Formula; Symmetry; Case; Functional; Remark; Result; measured
InGa2P2As; #156; -; PBEsol; -; bulk modulus B0 72 GPa; -
niobium metal; #229; -; LDA; -; cell volume per atom 17 Å^3/atom; volume = 18.07 Å³/atom (diffraction)
TiSiC2; #115; -; PBEsol; doubtful: the gap is so narrow that the bands may be inverted; hole effective mass mh* harmonically averaged over directions 0.745 mₑ; -
cubic gallium(III) phosphide; -; -; r2SCAN; -; calculated band gap 1.9 eV; band gap = 2.24 eV (sphalerite, 298 K)
ordered Sc0.5Ga0.5N; #166; -; PBEsol; -; E_f -1.1 eV per atom; -
TiWN2; #187; -; r2SCAN; doubtful; c-axis Drude plasma frequency 1.167 eV; -
ordered Mg0.5Hg0.5S; #115; biaxially strained by +2% in the (001) plane, cell otherwise fixed; PBE+D3; -; "hole effective mass mh* harmonically averaged over directions 0.377 mₑ; E(ε) − E(0) 7.519 meV atom⁻¹; mean in-plane normal stress in the tension-positive convention 2.370 GPa"; -
GaAlBAs3; #156; -; PET-OMat-S (machine-learned potential); without LO-TO splitting; maximum zone-center phonon frequency (no LO-TO splitting) 611 cm^-1; -
rock-salt titanium monocarbide; -; biaxially strained by +0.8% in the (001) plane; GFN1-xTB (tight binding); -; "E(ε) − E(0) 1.971 meV atom⁻¹; mean in-plane normal stress in the tension-positive convention 3.829 GPa"; -
BaFe2P2; I4/mmm; -; PET-OMAD-S (machine-learned potential); -; "isotropic shear modulus μ (Hill approximation) 53.99 GPa; isotropic Young's modulus in the Voigt–Reuss–Hill (VRH) scheme 131.7 GPa; C11 183.4 GPa; C12 61.09 GPa; C13 44.95 GPa; C33 87.63 GPa"; -
ZrVSi2; #123; -; r2SCAN; -; resistivity ρ at 300 K 98 μΩ-cm; -
TiAg; #129; -; r2SCAN; -; "basal-plane ρλ 11.71 10⁻¹⁶ Ω m²; ρ × λ parallel to the c axis 20.44 10⁻¹⁶ Ω m²"; -
CaIrSi3; #107; -; PET-OMAD-S (machine-learned potential); -; E_f -0.7 eV per atom; -
zinc-blende cadmium(II) telluride; #216; biaxially strained by -1.5% in the (001) plane; r2SCAN; -; "E(ε) − E(0) 2.231 meV atom⁻¹; mean in-plane normal stress in the tension-positive convention -0.621 GPa"; -
GaAlO3; #160; biaxially strained by +1.5% in the (0001) plane; rev-vdW-DF2; without LO-TO splitting; maximum zone-center phonon frequency (no LO-TO splitting) 717 cm^-1; -
TiRuAl2; #216; -; r2SCAN; -; electron effective mass 0.44 mₑ; -
B1 barium sulphide; -; biaxially strained by +0.5% in the (001) plane; PBE+D3(BJ)+SOC; -; hole effective mass mh* harmonically averaged over directions 0.565 mₑ; -
Ga2AlAs3; #119; in the Ga2AlP3 lattice; PET-OMat-S (machine-learned potential); without LO-TO splitting; maximum zone-center phonon frequency (no LO-TO splitting) 416 cm^-1; -
B3N2P; #119; -; PBE; -; "C33 557.8 GPa; C44 285.5 GPa; Poisson's ratio (Voigt–Reuss–Hill average) 0.141; estimated Vickers hardness (empirical correlation) 37.60 GPa; longitudinal sound speed in the polycrystalline material 13.48 km s⁻¹; aggregate shear-wave velocity VS 8.719 km s⁻¹"; -
ZrIr3; #221; in the TaIr3 lattice; PBEsol; -; "avg. NN distance rNN 2.745 Å; ⟨dNN⟩ (Zr site, 12-fold coordination) 2.745 Å"; -
hexagonal-diamond germanium; #194; -; HSE06; -; calculated band gap 0.3 eV; -
rock-salt barium monoselenide; -; -; PBE; -; "Poisson's ratio (Voigt–Reuss–Hill average) 0.254; longitudinal sound speed in the polycrystalline material 3.642 km s⁻¹; aggregate shear-wave velocity VS 2.092 km s⁻¹; Debye characteristic temperature from elastic data 207.5 K"; -
hcp cadmium metal; -; at 4 GPa; PBEsol; "doubtful: the cell's symmetry or starting geometry may have kept it from a lower structure; without LO-TO splitting"; maximum zone-center phonon frequency (no LO-TO splitting) 148 cm^-1; -
hcp elemental tin; #194; -; PBEsol; -; cell volume per atom 26 Å^3/atom; Sn (I41/amd): volume = 27.06 Å³/atom (298 K, diffraction)